First-principles data

We ran phonons alone in r2SCAN, at 300 K on Ti3B2C2 (space group R-3m) and found that its electron mean free path λ at 300 K (r2SCAN) is 26.9 nm.

When CuBe2BS4 (space group Pc) is calculated with r2SCAN meta-GGA, the calculated Eg is 2.52 eV.

When SiAs (silicon monoarsenide) (space group P63/mmc) is calculated with r2SCAN+rVV10, the enthalpy of formation is -0.10 eV/atom.

When L-Mg2NF is calculated with r2SCAN meta-GGA, the net spin moment is 0.00 Bohr magnetons per atom.

We ran r2SCAN meta-GGA on NiPS (space group Pmn21) (remark: the magnetic order is undecided) and found that its maximum magnetic moment on an individual atom is 0.46 μ_B, its volume magnetization μ0M is 0.15 T, its magnitude of the spin polarization at the Fermi level is 9 % and its FM stabilisation energy against the most favourable competing order is 3 meV per magnetic atom.

We ran r2SCAN+rVV10 on NaBP2O7 (space group Aem2) and found that its min. optical phonon freq. (Γ point) is 78 1/cm and its highest zone-centre vibrational frequency including the LO shift is 1323 1/cm.

When 3R-zirconium(II) chloride is calculated with vdW-DF3-opt2, the average volume per atom is 21.1 A^3/atom. In the lab, ZrCl2 (R3m) shows a volume of 21.33 Å³/atom (diffraction).

When Cu2Mg2Se3 (space group R-3m) (temperature: 300, bands: hse06, carriers: holes, doping: 19) is calculated with r2SCAN's bands fitted to HSE06's (with spin-orbit coupling), the HSE06 band gap of the underlying bands, including spin–orbit coupling is 2.03 eV.

When LiBaH3 (barium lithium hydride) (space group Pm-3m) is calculated with r2SCAN meta-GGA, the maximum eigenvalue of the hole effective-mass tensor is 0.42 m_0, the DOS effective mass md* for holes is 0.89 m_0, the splitting between the top two valence bands at the VBM is 2.19 eV and the minimum splitting between the top two valence bands near the VBM is 1.86 eV.

We ran linear response in PBEsol on LaCuSi3 (space group I4mm) and found that its λep is 0.57.

When CaTiO3 (calcium titanium trioxide) (space group P4/mbm) is calculated with HSE06 hybrid DFT, the calculated Eg is 3.45 eV. When CaTiO3 (perovskite, Pnma) is measured, the band gap is 3.49 eV (commercial sample).

We ran r2SCAN meta-GGA on Pb3BeO4 (space group P63) and found that its theoretical density is 8.08 g cm⁻³, its formation energy ΔEcp relative to the most competing phases is 18 meV atom⁻¹ and its cohesive energy is 4.61 eV/atom.

When LiCuS4 (space group P2/m) is calculated with r2SCAN meta-GGA, the net spin moment is 0.00 Bohr magnetons per atom.

When Sb2(AsO4)(PO4) (space group Pm) is calculated with r2SCAN meta-GGA, the mean effective mass m* of the heavier charge carrier is 0.96 m_0 and the heavier-to-lighter carrier mean effective mass ratio is 1.01.

When Zn2TeI2 (space group R-3m) is calculated with HSE06+D3, the enthalpy of formation is -0.30 eV/atom.

When LiRhH (space group P4/mmm) is calculated with r2SCAN meta-GGA, the net spin moment is 0.00 Bohr magnetons per atom.

We ran r2SCAN+D4 on 2H-tungsten sulfide selenide (space group P63mc) and found that its net spin moment is 0.00 Bohr magnetons per atom.

We ran PBE with spin-orbit coupling, by independent particles and with the shift to HSE06's gap, where absorption reaches 1 per μm on ThIrSb (space group F-43m) (gap: HSE06, wavelength: 589, thickness: 500) and found that its photon energy at which the absorption coefficient reaches 1 μm⁻¹ with spin-orbit coupling is 0.99 eV.

We ran HSE06+D3 on GaSI (space group Pca21) and found that its enthalpy of formation is -0.71 eV/atom.

We ran r2SCAN+rVV10 on Sc3In2Se4 (space group P-3m1) and found that its net spin moment is 0.00 Bohr magnetons per atom.

When Lu2CuSi3 (space group Imm2) is calculated with anisotropic Eliashberg theory in PBEsol, the Tc (aniso. Eliashberg) is 0.0 K.

We ran r2SCAN meta-GGA on Li5In2Al2 (space group P-3m1) and found that its r2SCAN plasma frequency is 4.64 eV, its 300 K resistivity of 8-nm-wide square nanowires calculated with the r²SCAN functional is 34.8 μΩ cm, its r2SCAN electron-phonon resistivity at 77 K in the Ziman approximation is 1.28 μΩ cm, its r2SCAN phonon-limited TCR at 300 K is 0.39 % per K, its r2SCAN Drude scattering time τ at 300 K is 20.8 fs and its resistivity ratio of the least conductive to the most conductive direction at the r2SCAN level is 1.04.

We ran r2SCAN meta-GGA on SrNbO3 (space group I4/mcm) and found that its enthalpy of formation is -3.09 eV/atom.

We ran DFT (PBEsol) on NbFeB3 (space group Cmcm) (wavelength: 450, thickness: 10) and found that its R at 450 nm is 53 %, its −ε1/ε2 at 450 nm is 0.00, its L* value is 80, its color coordinate a* is 1, its color coordinate b* is 3 and its C* (CIE L*C*h) is 4.